{"compound": "KSbSeTe", "space_group": "R3m, No. 160", "method": "LAK", "remark": "doubtful", "hole mass (harmonic mean over directions) [m_e]": 1.217}
{"compound": "C₁₀H₄F₂O₂S", "space_group": "Pnma, No. 62", "system": "at 3 GPa", "method": "rVV10", "hole mass (harmonic mean over directions) [m_e]": 4.235}
{"compound": "Ga₂In₄Se₅S", "space_group": "P3m1, No. 156", "system": "-2.4% uniaxial strain along [1-100]", "method": "HSE06+D3", "remark": "doubtful: the cell may not be fully relaxed", "hole mass (harmonic mean over directions) [m_e]": 0.335, "energy relative to the unstrained cell [meV/atom]": 4.340, "uniaxial stress, positive in tension [GPa]": -1.916}
{"compound": "carbon diselenide", "space_group": "Pa-3, No. 205", "system": "at 1.5 GPa", "method": "LDA", "hole mass (harmonic mean over directions) [m_e]": 0.693}
{"compound": "SrLa2HfO6", "space_group": "R-3", "method": "r²SCAN", "hole mass (harmonic mean over directions) [m_e]": 1.702}
{"compound": "perovskite bismuth indate", "space_group": "Pna2₁, No. 33", "system": "+1.6% uniaxial strain along [010]", "method": "GGA-PBEsol", "remark": "doubtful", "hole mass (harmonic mean over directions) [m_e]": 2.938}
{"compound": "Ga₄SnTe₇", "space_group": "Pc, No. 7", "method": "r²SCAN", "hole mass (harmonic mean over directions) [m_e]": 0.460}
{"compound": "GeBi₂Te₄", "space_group": "R-3m, No. 166", "system": "-3.6% uniaxial strain along [11-20]", "method": "TASK", "remark": "doubtful", "hole mass (harmonic mean over directions) [m_e]": 0.190}
{"compound": "Ca4H6BrCl", "space_group": "C2/m", "method": "GGA-PBEsol", "hole mass (harmonic mean over directions) [m_e]": 0.204}
{"compound": "Cs₂H₂Te", "space_group": "C2/c, No. 15", "system": "-1% biaxial strain in the (010) plane", "method": "HSE", "remark": "doubtful", "hole mass (harmonic mean over directions) [m_e]": 2.014}
{"compound": "Cs2PdIClBr2", "space_group": "Pm", "method": "r²SCAN", "remark": "doubtful", "hole mass (harmonic mean over directions) [m_e]": 2.647}
{"compound": "C4MnNS5", "space_group": "C2/c", "method": "rVV10", "hole mass (harmonic mean over directions) [m_e]": 2.547}
{"compound": "silver bifluoride", "space_group": "P6₃/mmc, No. 194", "method": "GLLB-SC", "remark": "doubtful: the differences between the cells may be largely numerical noise or rounding", "hole mass (harmonic mean over directions) [m_e]": 6.176}
{"compound": "NbBiSr₂O₆", "space_group": "C2/m, No. 12", "method": "WC", "hole mass (harmonic mean over directions) [m_e]": 0.480}
{"compound": "C₃₄H₁₆", "space_group": "P2₁/c, No. 14", "method": "HSE06+D3", "remark": "doubtful", "hole mass (harmonic mean over directions) [m_e]": 2.984}
{"compound": "cubic CsPbBr3", "space_group": "Pm-3m", "system": "-4.5% uniaxial strain along [001]", "method": "GGA-PBEsol", "hole mass (harmonic mean over directions) [m_e]": 0.112, "energy relative to the unstrained cell [meV/atom]": 15.62, "uniaxial stress, positive in tension [GPa]": -2.953, "expt.": "unstrained CsPbBr3 (Pnma): hole mass = 0.24 m_e (single crystal, angle-resolved photoelectron spectroscopy)"}
{"compound": "C₃H₄I₂O₂", "space_group": "P2₁/c, No. 14", "system": "at 0.5 GPa", "method": "LDA", "hole mass (harmonic mean over directions) [m_e]": 2.312}
{"compound": "arsenic pentachloride", "space_group": "C2/m, No. 12", "system": "at 2 GPa", "method": "LDA", "remark": "doubtful", "hole mass (harmonic mean over directions) [m_e]": 2.151}
{"compound": "AgMgCl₃", "space_group": "P-31m, No. 162", "method": "r²SCAN", "remark": "doubtful", "hole mass (harmonic mean over directions) [m_e]": 1.843}
{"compound": "MgCuInTe3", "space_group": "Cm", "method": "N12", "hole mass (harmonic mean over directions) [m_e]": 0.227}
{"compound": "ScCs₂I₅", "space_group": "P4/mmm, No. 123", "method": "optB86b-vdW", "remark": "doubtful", "hole mass (harmonic mean over directions) [m_e]": 0.955}
{"compound": "W₂SnO₈", "space_group": "P-3m1, No. 164", "method": "N12", "hole mass (harmonic mean over directions) [m_e]": 3.015}
{"compound": "CdTe", "space_group": "P42/mnm", "system": "+1.12% shear strain between [001] and [110]", "method": "GGA-PBEsol", "hole mass (harmonic mean over directions) [m_e]": 0.208, "energy relative to the unstrained cell [meV/atom]": 0.057, "shear stress [GPa]": 0.119, "expt.": "unstrained CdTe (F-43m): hole mass = 0.72 mₑ (of the heavy hole)"}
{"compound": "Hg₃Pb₃SeTe₅", "space_group": "Cm, No. 8", "method": "GGA-PBEsol", "hole mass (harmonic mean over directions) [m_e]": 0.452}